DFT results

Experimentally, La (double hcp, P63/mmc) has a linear thermal expansion coefficient of 5.2 10⁻⁶/K (polycrystal, 293 K). At the GGA-PBEsol level, fcc lanthanum (Fm-3m, No. 225) (remark: doubtful) shows a linear CTE α_avg (300 K) of 1.478 ppm/K.
At the GGA-PBEsol level, L12 Pt3Sc (Pm-3m) shows an elastic stiffness c44 of 134.1 GPa, a Poisson's ratio (Hill) of 0.294, an isotropic aggregate VP of 4.692 km/s, a transverse sound velocity vt of the polycrystalline aggregate of 2.535 km/s and a θD^el of 338.3 K.
In experiments on unstrained Sn (I41/amd), the longitudinal speed of sound is 3.3 km/s (isotropic) and the transverse speed of sound is 1.7 km/s (isotropic). In experiments on unstrained Sn (gray, Fd-3m), the Debye temperature is 210 K. According to GGA-PBEsol, α-tin (under biaxial strain of +0.8% in the (110) plane) has an isotropic aggregate VP of 3.519 km/s, a transverse sound velocity vt of the polycrystalline aggregate of 1.976 km/s and a θD^el of 199.5 K.
When YS (Fm-3m) at ambient pressure is measured, the volume is 20.65 Å³/atom (diffraction). At the PET-OMAD-S (machine-learned potential) level, rock-salt yttrium monosulfide (Fm-3m, No. 225) (pressure: 0.5 GPa) shows a V/N of 20.2 A^3/atom.